We ran r²SCAN on YLuAl2O6 [P-3m1, no. 164] (+2.4% uniaxial strain along [0001]) and found that its cell volume per atom is 11.6 Å³/atom.
We ran GGA-PBEsol on CsCu2Br3 [Cmcm, no. 63] and found that its cell volume per atom is 28.6 Å³/atom. In experiments on CsCu2Br3 (Cmcm), the volume is 29.52 Å³/atom (diffraction).